Computed values

SCAN gives rock-salt ScS (space group Fm-3m) (+1% biaxial strain in the (001) plane) a mean density of states in a window of roughly ±0.2 eV centred on E_F of 0.526 states/eV per atom, a mean Fermi velocity ⟨v_F⟩ of 7.337 10⁵ m/s, an E_strain of 1.688 meV/atom and a half-trace of the in-plane stress tensor (compression negative) of 2.453 GPa.
r²SCAN gives β-PtTi (remark: doubtful: the cell is unstable against strain in DFT) a C11 of 171.5 GPa, a C12 of 216.6 GPa and a C44 of 49.81 GPa.
LAK gives O6PbSn2Sr (space group P-6m2, hexagonal) an enthalpy of formation of -1.82 eV/atom.
CHGNet 0.3.0 (machine-learned potential) predicts that Ta (space group Im-3m) has a mean atomic volume of 18.4 Å³ per atom. In experiments on it, the volume is 18.06 Å³/atom (diffraction).
PBEsol+U gives SrCdZnAs2 (space group P3m1) (+3% biaxial strain in the (0001) plane) an E_strain of 13.20 meV/atom and a half-trace of the in-plane stress tensor (compression negative) of 2.893 GPa.
r²SCAN predicts that AsLi2O12SbSr6 (space group R-3, rhombohedral) ((11-20) plane strained biaxially by -0.8%) (remark: doubtful) has a directionally averaged hole effective mass (harmonic mean) of 2.067 m0.
SevenNet-l3i5 (machine-learned potential) gives C4NbTa2Ti (space group Cm, monoclinic) ((010) plane strained biaxially by -1.5%) a mean atomic volume of 10.8 Å³ per atom.
PBE gives ZrTiO4 (space group I-4m2) (-1% biaxial strain in the (001) plane) an E_strain of 1.955 meV/atom and a half-trace of the in-plane stress tensor (compression negative) of -2.346 GPa.
PBEsol predicts that O4TiV (space group P-421m, tetragonal) (under uniaxial strain of -1.5% in the [110] direction) has a mean atomic volume of 9.9 Å³ per atom.
PET-OMat-S+D3(BJ) (machine-learned potential) gives an isolated sheet of Bi2Te3 (+2% in-plane biaxial strain) an E_strain of 4.877 meV/atom and a mean in-plane stress (σ_xx + σ_yy)/2 (negative in compression) of 1.161 N/m.
PBE+U gives F6NiRbZn (space group Imma, orthorhombic) a lattice parameter along the a axis of 7.241 Å, a b of 7.456 Å and a lattice parameter c of 10.31 Å.
PBEsol predicts that GeO8Si2Sn (space group Imm2, orthorhombic) has a lattice parameter along the a axis of 6.179 Å, a b of 6.321 Å, a lattice parameter c of 5.761 Å, a mass density of 5.543 g/cm3, an average distance from each atom to its closest neighbor of 1.812 Å and a minimum first-shell distance around Ge of 1.886 Å.